Simulation summary

[HSE] reidite (ZrSiO4) (space group I41/a): calculated band gap = 5.94 eV; vs lab value: ZrSiO4 (body-centred tetragonal, I41/amd): band gap 6.5 eV (approximate)
[GGA-PBEsol] wurtzite BP (space group P63mc), (10-10) surface, 11.0 Å film: calculated band gap = 0.45 eV; vs lab value: bulk BP (F-43m): band gap 2.1 eV (indirect)
[PBEsol+D3] rutile-type magnesium fluoride (100) surface, film 9.4 angstroms in thickness: calculated band gap = 6.32 eV; vs lab value: bulk MgF2 (P42/mnm): band gap 12.2 eV
[BLYP] ThAl2 (space group P6/mmm), (11-20) surface, 11.0 Å film: calculated band gap = 0.00 eV
[HSE06@PBE] cubic tin disulfide (001) surface (space group Fd-3m, No. 227), film 5.2 angstroms in thickness: calculated band gap = 2.28 eV; vs lab value: SnS2 (P-3m1): band gap 2.2 eV (n-type)
[vdW-DF-cx] orthorhombic HfGeTe4 (space group Cmc21, No. 36): calculated band gap = 0.16 eV; vs lab value: optical gap 0.6 eV (assuming an indirect gap, at room temperature, from a Tauc plot of absorption)
[GGA-PBEsol] ZnSnCTe (space group R3m), (11-20) surface, 7.6 Å film: calculated band gap = 0.45 eV
[GGA-PBE] orthorhombic Pd3PAs (space group Pmm2, No. 25): calculated band gap = 0.00 eV
[DFT-LDA] L21 SnFe2Ti (110) surface, film 4.2 angstroms in thickness: calculated band gap = 0.00 eV
[DFT-LDA] rhombohedral AlScN2 (11-20) surface (space group R-3m, No. 166), film 6.1 angstroms in thickness: calculated band gap = 1.16 eV
[AM05] TiTaC2 (space group P2/m): calculated band gap = 0.00 eV
[optB86b-vdW] orthorhombic PdPtGeSi (space group Pmn21, No. 31): calculated band gap = 0.00 eV